Computed values

We ran r2SCAN0 on Mg3CaH8 (Immm) (at p = 3 GPa) and found that its theoretical smallest direct gap is 5.579 eV. We ran TASK on AlScO3 (R3c) and found that its theoretical smallest direct gap is 6.029 eV. When LaLuSc2O6 (P-3m1) is calculated with PBEsol0, the theoretical smallest direct gap is 5.581 eV. When ordered Ga0.5Al0.5N (Pm) is calculated with PW91, the theoretical smallest direct gap is 2.396 eV. As measured, unstrained NbLiO3 (R3c) has a smallest direct gap of 3.9 eV (single crystal, 298 K, direct transition). When paraelectric NbLiO3 (R-3c) ((11-20) plane strained biaxially by -1%) is calculated with HSE06@PBE, the theoretical smallest direct gap is 4.528 eV. We ran PBE0@PBE on Rb2GeSe3 (C2/m) ((001) plane strained biaxially by +3%) and found that its theoretical smallest direct gap is 3.307 eV. When Li2TiWO6 (R3) is calculated with PBEsol0, the theoretical smallest direct gap is 5.008 eV. When ordered AgLiTa1.5Nb0.5O6 (R3) is calculated with HSE06@PBE, the theoretical smallest direct gap is 4.077 eV. When SnSiO3 (Pm-3m) is calculated with PBE0@PBE, the theoretical smallest direct gap is 3.737 eV. When α-Li3N (+1% [0001] uniaxial strain) is calculated with GW (G₀W₀@PBEsol) (remark: doubtful: the differences between the cells may be largely numerical noise or rounding), the theoretical smallest direct gap is 2.014 eV. When Li4TaBiV2O12 (R3) (+0.8% biaxial strain in the (0001) plane) is calculated with r2SCANh, the theoretical smallest direct gap is 2.692 eV. As measured, Al2GaN3 (alloy, P63mc) has a band gap of 4.87 eV (film, optical transmittance and reflectance). We ran PBE on Al2GaN3 (P3m1) ((10-10) plane strained biaxially by -0.75%) and found that its theoretical smallest direct gap is 2.840 eV.